Calculated properties

Calculations on rhombohedral ZrSiC2 [R3m, no. 160] with PET-MAD-S 1.6 (machine-learned potential) yield a ΔHf of -0.05 eV per atom.
With GGA-PBEsol, we obtain for the (0 1 0) surface plane of orthorhombic iron tetraboride (film thickness 7.9 Å) (remark: doubtful) a work function of 5.83 eV.
With PBE+D3(BJ), we obtain for Li3PSeS3 [Cm] (remark: doubtful) a hole effective mass (harmonic mean over directions) of 1.224 m_e.
With GGA-PBE, we obtain for the (110) surface of β-brass (CuZn) [Pm-3m] (12.5 Å film) a γ_surf of 1.11 J/m².
With LDA, we obtain for Ba4Sn3PbS8 [P1] a ΔHf of -1.53 eV per atom.
Calculations on CoNiSi [Pmn21] with GGA-PBE yield a mean atomic volume of 10.8 Å³/atom.
With revPBE, we obtain for rhombohedral Al4Cd [R-3m, no. 166] (remark: doubtful) an average DOS within approximately ±0.4 eV of the Fermi level of 0.371 states/eV per atom.
Calculations on the (11-20) surface plane of trigonal Al2GaAs3 [P3m1, no. 156] (film thickness 8.0 Å) with r2SCAN+D4 yield an electron affinity (EA) of 4.14 eV.
With revPBE, we obtain for a neutral O interstitial in GaAlO3 [Cm] (30-atom cell) a calculated maximum gap around the Fermi energy of 3.372 eV and a calculated energy of the lowest unoccupied state relative to the highest occupied state of 3.372 eV. Measurements on GaAlO3 (alloy, R-3c) find a band gap of 6.45 eV (film, XPS energy-loss onset).
Calculations on the (0 0 1) surface plane of baddeleyite-type hafnium oxide (film thickness 7.8 Å) with GGA-PBEsol yield a γ_surf of 1.61 J/m².
With PET-OMat-S (machine-learned potential), we obtain for monoclinic PbSnSi4C5Ge [Cm, no. 8] a mean atomic volume of 14.1 Å³/atom.
Calculations on orthorhombic Ca2BaAs2 [Cmc2_1, no. 36] with GGA-PBEsol yield a bulk modulus B of 39 GPa.
Calculations on a Pb atom occupying an In lattice site in CuPt-type In0.5Al0.5P (substituted fraction x = 1/7) with PBE+D3 yield a total spin magnetic moment of the cell of 0.926 μ_B and a maximum local spin moment of 0.267 μ_B.
With GGA-PBEsol, we obtain for tetragonal ordered Mg0.5Cd0.5O [P4/mmm, no. 123] a bulk modulus B of 150 GPa.
Calculations on the (010) surface of TaNb3O8 [Cmmm] (3.5 Å film) with GGA-PBE yield an average DOS within approximately ±0.2 eV of the Fermi level of 0.582 states/eV per atom.
With GGA-PBE, we obtain for the (11-20) surface plane of trigonal ordered In0.25Ga0.25Al0.5N [P3m1, no. 156] (film thickness 4.9 Å) a γ_surf of 1.65 J/m².
Calculations on InGe2NbO8 [I-4m2] with LDA yield a CBM effective mass of 1.27 m_e.
With optB88-vdW, we obtain for a neutral vacancy on the Ca sublattice in tetragonal CaNa2OF2 [P4/mmm, no. 123] (24-atom supercell) (remark: doubtful: the moment doesn't fit the electron count, so bands are partly filled on this k-mesh) a calculated maximum gap around the Fermi energy of 2.763 eV and a calculated energy of the lowest unoccupied state relative to the highest occupied state of 0.000 eV.
With r2SCAN+rVV10, we obtain for the (11-20) surface plane of hexagonal Al2Th [P6/mmm, no. 191] (film thickness 6.6 Å) a γ_surf of 1.72 J/m².
Calculations on the (1 0 1) surface plane of tetragonal LaSbTe [P4/nmm, no. 129] (film thickness 7.9 Å) with LDA (remark: doubtful: it includes the strain energy of another functional's geometry) yield a γ_surf of 0.78 J/m².
Calculations on the (0001) surface plane of tellurium-I (film thickness 9.9 Å) with HSEsol yield a work function of 4.70 eV. In the lab, Te (P3121) shows a work function of 4.73 eV (thermal work function).
With PET-MAD-S 1.6 (machine-learned potential), we obtain for monoclinic InSc5N6 [C2/m, no. 12] (remark: without LO-TO splitting) a highest-frequency Γ mode without LO–TO splitting of 628 cm^-1.
With GGA-PBE, we obtain for the (1 1 0) surface plane of orthorhombic tridymite (silica) [C222_1, no. 20] (film thickness 13.0 Å) (remark: doubtful: it includes the strain energy of another functional's geometry) a γ_surf of 1.80 J/m². In the lab, SiO2 (amorphous) shows a mean surface energy of 0.259 J/m² (296 K, surface in air, HF solution calorimetry).
With GGA-PBEsol, we obtain for the (0001) surface plane of rhombohedral ReW3 [R-3m, no. 166] (film thickness 3.6 Å) a calculated bandgap energy of 0.00 eV. When bulk ReW3 (A15, Pm-3n) is measured, the band gap is 0 eV (a metal, no gap).
With PET-OMat-S+D3(BJ) (machine-learned potential), we obtain for a sheet of rhombohedral ordered ZrNCl0.5Br0.5 [R3m, no. 160] (1-layer-thick film) a cleavage energy Ecl of 0.30 J/m².
With GGA-PBE, we obtain for a neutral vacancy on the Zn sublattice in rhombohedral ordered Cd0.75Zn0.25S0.25Se0.75 [R3m, no. 160] (32-atom supercell) (remark: doubtful: the moment doesn't fit the electron count, so bands are partly filled on this k-mesh) a total spin magnetic moment of the cell of 0.864 μ_B and a maximum local spin moment of 0.078 μ_B.
Calculations on a neutral vacancy on the Se sublattice in trigonal ordered InTe0.25Se0.25S0.5 [P3m1, no. 156] (relative to the pure elements, supercell of 32 atoms) with r2SCAN+rVV10 yield a formation enthalpy of 2.70 eV.
With GGA-PBE, we obtain for Mg substituting for Li in LiH [Fm-3m] (1 in 27) (remark: doubtful) a substitutional energy of 1.81 eV.
With GGA-PBEsol, we obtain for rhombohedral MoTaCN [R3m, no. 160] a cell length a of 3.106 Å and a lattice parameter c of 15.30 Å.
With GGA-PBE, we obtain for monoclinic ordered InAs0.25P0.25Sb0.5 [Pm, no. 6] a bulk modulus B of 44 GPa.
With MACE-MPA-0 (machine-learned potential), we obtain for Ni2In3 [P-3m1] a mean atomic volume of 18.3 Å³/atom. Experimentally, it has a volume of 17.65 Å³/atom (diffraction).
With PBE0@PBE, we obtain for the (11-20) surface plane of rhombohedral ordered Mg0.5Zn0.5O [R-3m, no. 166] (film thickness 4.6 Å) a calculated bandgap energy of 2.58 eV. In the lab, Mg0.5Zn0.5O (alloy) shows a band gap of 4.5 eV (film).